{"formula": "titanium vanadium carbide Ti₂VC₃", "sg": "Immm", "case": "(100) in-plane biaxial strain of -1%", "xc": "PBEsol", "V/N [A^3/atom]": 9.3}
{"formula": "Ga₂NAs", "sg": "P3m1", "xc": "PBEsol", "V/N [A^3/atom]": 16.6}
{"formula": "WMoS₂Se₂", "sg": "P-6m2", "case": "under an applied pressure of 2 GPa", "xc": "optB88-vdW", "V/N [A^3/atom]": 19.1}
{"formula": "SrHfCu10", "sg": "P6/mmm", "case": "+0.75% biaxial strain in the (10-10) plane", "xc": "LDA", "V/N [A^3/atom]": 13.6}
{"formula": "magnesium cadmium sulfide MgCd₃S₄", "sg": "Amm2", "xc": "PET-MAD-S 1.6 (machine-learned potential)", "V/N [A^3/atom]": 24.7}
{"formula": "lanthanum tantalate", "sg": "C2/c", "xc": "PET-OMAD-S (machine-learned potential)", "V/N [A^3/atom]": 13.9, "experiment": "LaTaO4 (Cmc21): volume 13.70 Å³/atom (diffraction)"}
{"formula": "Pd", "sg": "Fm-3m", "xc": "r2SCAN", "V/N [A^3/atom]": 14.9, "experiment": "volume 14.75 Å³/atom (diffraction)"}
{"formula": "Cs4MnNi3F12", "sg": "R-3m", "xc": "r2SCAN", "V/N [A^3/atom]": 16.1}
{"formula": "TmGdFe2Ni8", "sg": "Pmm2", "xc": "PBE+U", "V/N [A^3/atom]": 13.8}
{"formula": "Co₄BC", "sg": "I422", "case": "spin-restricted", "xc": "LDA", "V/N [A^3/atom]": 8.0}
{"formula": "AlB2-type ScB2", "sg": "P6/mmm", "xc": "WC", "V/N [A^3/atom]": 9.8, "experiment": "volume 10.08 Å³/atom (diffraction)"}
{"formula": "gallium aluminum nitride GaAlN₂", "sg": "P3m1", "case": "uniaxial strain ε = -2.25% along [11-20]", "xc": "LDA", "V/N [A^3/atom]": 10.6}
{"formula": "InGa6Sb7", "sg": "R3m", "case": "-2% uniaxial strain along [11-20]", "xc": "PET-OMAD-S (machine-learned potential)", "V/N [A^3/atom]": 29.1}
{"formula": "rutile zinc fluoride", "sg": "P4₂/mnm", "xc": "PET-OMat-S (machine-learned potential)", "V/N [A^3/atom]": 12.2, "experiment": "volume 11.56 Å³/atom (diffraction)"}
{"formula": "LaZrNO₂", "sg": "Pmma", "xc": "PBE", "V/N [A^3/atom]": 14.6}
{"formula": "Mg2CdCu3O6", "sg": "P3m1", "xc": "PET-OMat-S (machine-learned potential)", "V/N [A^3/atom]": 10.3}
{"formula": "zinc-blende gallium bismuthide", "sg": "F-43m", "case": "uniaxial strain ε = +0.8% along [001]", "xc": "PET-OMat-S (machine-learned potential)", "V/N [A^3/atom]": 34.0}
{"formula": "tantalum niobium phosphide TaNbP₂", "sg": "Pmm2", "case": "Pmm2 chemical order, 12% hetero-pairs", "xc": "r2SCAN", "V/N [A^3/atom]": 15.8}
{"formula": "chromium tantalum carbide CrTaC₂", "sg": "P4/mmm", "xc": "LDA", "remark": "doubtful", "V/N [A^3/atom]": 9.7}
{"formula": "A15 triniobium aluminide", "sg": "Pm-3n", "xc": "WC", "V/N [A^3/atom]": 17.1}
{"formula": "SmMn₁₆Co₁₂ intermetallic", "sg": "I-43m", "xc": "PBE", "V/N [A^3/atom]": 11.5}
{"formula": "cristobalite-type boron arsenate", "case": "(001) in-plane biaxial strain of -1.5%", "xc": "PBE+D3(BJ)", "V/N [A^3/atom]": 11.3, "experiment": "unstrained BAsO4 (I-4): volume 11.26 Å³/atom (diffraction)"}
{"formula": "LuAuSn", "sg": "F-43m", "case": "at 1 GPa", "xc": "r2SCAN", "V/N [A^3/atom]": 23.8, "experiment": "LuAuSn (F-43m) at ambient pressure: volume 23.58 Å³/atom (diffraction)"}
{"formula": "lead calcium zirconium oxide PbCaZr₂O₆", "sg": "P4/mmm", "xc": "LAK", "V/N [A^3/atom]": 14.5}